compound & symmetry & case & method & remark & highest zone-center phonon frequency [cm⁻¹] & experiment \\
\hline
rhombohedral FrScSe2 & R-3m & keeping the FrLuSe2 lattice & r²SCAN+D3(BJ)-ATM & without LO-TO splitting & 251 & - \\
tetragonal CdSiP2 (cadmium silicon diphosphide) & I-42d & biaxial ε∥ = +1%, (100) plane & r²SCAN & without LO-TO splitting & 471 & - \\
rhombohedral O6Sc2Zn3 & R3m & - & PBEsol & without LO-TO splitting & 695 & - \\
rhombohedral MoO2 (molybdenum(IV) oxide) & R3m & - & r²SCAN+D3(BJ) & without LO-TO splitting & 734 & MoO2 (monoclinic, P21/c): highest zone-centre phonon 740 cm⁻¹ (film, Raman spectroscopy) \\
tetragonal HfPt2Zr3 & P4mm & - & HSE06 & without LO-TO splitting & 232 & - \\
3R-tantalum(IV) selenide & - & under +3% shear between [1-100] and [11-20] & rev-vdW-DF2 & without LO-TO splitting & 246 & - \\
hexagonal AlMnNb & P63/mmc & - & SevenNet-l3i5 (machine-learned potential) & without LO-TO splitting & 380 & - \\
monoclinic Si4Ti3Zr & Cm & [100] axis strained uniaxially by +1% & PBEsol & without LO-TO splitting & 469 & - \\
rhombohedral AlAs4B3 & R3m & at p = 8 GPa & MACE-MPA-0 (machine-learned potential) & without LO-TO splitting & 559 & - \\
orthorhombic LuN2OTa & Pmc21 & - & r²SCAN & without LO-TO splitting & 931 & - \\
monoclinic CH4 (methane) & C2/c & at p = 8 GPa & r²SCAN+rVV10 & without LO-TO splitting & 3248 & - \\
rhombohedral Cd2Ga2O5 & R3m & - & r²SCAN & without LO-TO splitting & 595 & - \\
orthorhombic MgTaZr & Cmme & - & r²SCAN & without LO-TO splitting & 249 & - \\
trigonal AlF4Ga3S4 & P3m1 & - & rVV10 & without LO-TO splitting & 775 & - \\
hexagonal CZn2 & P63/mmc & - & HISS & without LO-TO splitting & 476 & - \\
hexagonal Au3W & P63/mmc & - & PBEsol & without LO-TO splitting & 173 & - \\
LaAuSe2 & Pnnm & -1.5% biaxial strain in the (010) plane & HSE06 & without LO-TO splitting & 230 & - \\
ZrCo3B & Pm-3m & on the lattice of ZrRh3B & LDA & without LO-TO splitting & 484 & - \\
monoclinic GeH2S & Cm & - & r²SCAN+rVV10 & doubtful: it relaxed to a cell whose proportions differ from the given one's by over 8%; without LO-TO splitting & 4366 & - \\
Sr2Mg2Ag2Si3Ge & C2 & - & PET-MAD-S 1.6 (machine-learned potential) & without LO-TO splitting & 403 & - \\
HfPdAgIn & F-43m & - & HSE06 & without LO-TO splitting & 144 & - \\
tetragonal InMg5Si & P4/mmm & - & PBEsol & without LO-TO splitting & 295 & - \\
NbRu3Si4 & R3 & - & SevenNet-l3i5 (machine-learned potential) & without LO-TO splitting & 383 & - \\
hexagonal tungsten monocarbide & - & [0001] axis strained uniaxially by +0.8% & SevenNet-0 (machine-learned potential) & without LO-TO splitting & 457 & - \\
VAg & Pmma & - & PBEsol & without LO-TO splitting & 228 & - \\
triclinic AgBi3S6 & P-1 & [010] axis strained uniaxially by -1.6% & PET-OMat-S (machine-learned potential) & without LO-TO splitting & 315 & - \\
cubic Nb3Ta & Fm-3m & - & HSE06 & without LO-TO splitting & 206 & - \\
Co7Al & Fm-3m & +1.5% uniaxial strain along [001] & PBEsol & without LO-TO splitting & 386 & - \\
orthorhombic Au2BrCs3 & Immm & at p = 4 GPa & vdW-DF3-opt2 & without LO-TO splitting & 134 & - \\
orthorhombic IrTi & Pnma & - & HSE06 & without LO-TO splitting & 334 & - \\
tetragonal CdMg2S5Zn2 & I-4m2 & - & r²SCAN & without LO-TO splitting & 396 & - \\
Ag2BC2 & I4/mmm & - & HSE12 & without LO-TO splitting & 1482 & - \\